ScAgNiGa (space group P6₃mc, no. 186) / HSE (remark: doubtful: it includes the strain energy of another functional's geometry) / formation energy -0.44 eV/atom
Ta₃Co₇RuAl (space group P3m1, no. 156) / LDA / net spin moment 0.15 μ_B/atom
Mo₆RhPd (space group Pm3̄, no. 200) / MACE-MPA-0 (machine-learned potential) / softest optical mode frequency at q = 0 (negative if unstable) 66.04 1/cm
Au₂Pd₃NiIn₂ (space group Amm2, no. 38) / GGA-PBEsol / formation energy -0.30 eV/atom
Pt₄GeS₅ (space group R3̄m, no. 166) / PET-OMat-S (machine-learned potential) / formation energy 0.01 eV/atom
Pd₅Sn (space group Pmmn, no. 59) / HSE / electronic DOS in a window of about ±0.4 eV centered on the Fermi energy 0.420 states/eV per atom
Ce₂IrGe (space group P2₁/m, no. 11), on the lattice of La2IrGe / GGA-PBEsol / mean nearest-neighbour (NN) spacing 2.851 angstrom / average Ce-site bond length (7 nearest neighbors) 3.118 angstrom
paraelectric BaAl₂O₄, +2.4% biaxial strain in the (0001) plane / GGA-PBEsol (remark: doubtful) / hole eff. mass (directional harmonic avg.) 2.675 m_0
TlMgSbBr₆ (space group P312, no. 149) / DD-RSH-CAM / calculated lowest direct bandgap 4.232 eV
AgIrS₂ (space group P3̄m1, no. 164) / HISS / softest optical mode frequency at q = 0 (negative if unstable) -26.21 1/cm
V₁₀FeCo (space group I4/mmm, no. 139) / r²SCAN (remark: doubtful) / average volume per atom 12.8 Å^3/atom
Ag₂ZnGeS₂Se₂ (space group Fmm2, no. 42) / GGA-PBEsol / average volume per atom 22.5 Å^3/atom
Ta₂Cr₃Fe (space group R3̄m, no. 166) / LDA / net spin moment 0.00 μ_B/atom
SiGe₅O₁₂ (space group Cm, no. 8), at 3 GPa / GW (G0W0@HSE06) / calculated band gap 7.18 eV
C₃₂H₃₀O₈S₂ (space group P1̄, no. 2), at 2 GPa / r²SCAN+D3(BJ) / calculated band gap 0.78 eV
SrO₂ (space group Pnma, no. 62), at 10 GPa / PBEsol+D3(BJ) / calculated band gap 3.73 eV
TaCo (space group Pm3̄m, no. 221), -3% biaxial strain in the (001) plane, other dimensions held / GGA-PBEsol (remark: not the ground state; doubtful) / electronic DOS in a window of about ±0.2 eV centered on the Fermi energy 1.427 states/eV per atom / strain energy 25.27 meV/atom
ordered Ge₀.₂₅Sn₀.₇₅Te₀.₂₅Se₀.₇₅ (space group Imma, no. 74), Imma order with 42% unlike pairs / PET-OMAD-S (machine-learned potential) (remark: doubtful: the cells may differ in a second way, such as a distortion that only some of them made, so their differences needn't come from the stated change) / relative energy vs. Amm2 ordering 12.35 meV/atom
Na₂Al₂As₃ (space group P2₁/c, no. 14), +2.4% biaxial strain in the (010) plane / GGA-PBEsol / softest optical mode frequency at q = 0 (negative if unstable) 30.52 1/cm
Ag₂CdSnTe₄ (space group I4̄2m, no. 121) / WC / reflectance R at λ = 589 nm 30.27 % / index of refraction n for 589 nm light 3.227 / extinction coefficient at 589 nm 0.803 / index of refraction n for 193 nm light 1.225 / extinction coefficient at 193 nm 1.963
CoPt₃ (space group I4/mmm, no. 139) / PET-OMat-S (machine-learned potential) / B0 213 GPa
Fe8GaP4 (space group I4/m) / GGA-PBEsol / theoretical density 7.040 g cm⁻³ / mean nearest-neighbour (NN) spacing 2.255 angstrom / unit-cell parameter a 9.167 angstrom / c-axis length 3.595 angstrom / average P-site bond length (6 nearest neighbors) 2.253 angstrom
C4H4N8 (space group P21/c), at 2 GPa / r²SCAN+D3(BJ) / average volume per atom 9.2 Å^3/atom [expt.: C4H4N8 (P21/c) at ambient pressure: volume = 10.18 Å³/atom (100 K, diffraction)]
TiCo (space group Pm3̄m, no. 221), -3.6% uniaxial strain along [111], other dimensions held / HSE (remark: doubtful) / net spin moment 0.44 μ_B/atom
La₂Lu₂Ge₂O (space group I4/mmm, no. 139) / r²SCAN / B0 82 GPa
Sc₃CuSnSe₇ (space group P6₃, no. 173) / GGA-PBEsol / average volume per atom 21.4 Å^3/atom
ordered Sc₀.₂₅In₀.₂₅Ga₀.₅N (space group P4/mmm, no. 123) / RPA@r²SCAN / formation energy -0.45 eV/atom
Ag2HgSiSeTe3 (space group Cm) / GGA-PBEsol / average volume per atom 29.1 Å^3/atom
Hf₂Co₆B (space group Fm3̄m, no. 225) / r²SCAN-L / net spin moment 0.31 μ_B/atom
Mg₄Nb₄FeRu₃Ni₄ (space group P4̄3m, no. 215) / r²SCAN+rVV10 / electronic DOS in a window of about ±0.4 eV centered on the Fermi energy 0.727 states/eV per atom
Cd4ZnSe3STe (space group C2), C2 order with 40% unlike pairs / HSE / calculated band gap 1.37 eV
Mn₂CAs₂O₂ (space group C2/m, no. 12) / HSE / calculated band gap 0.00 eV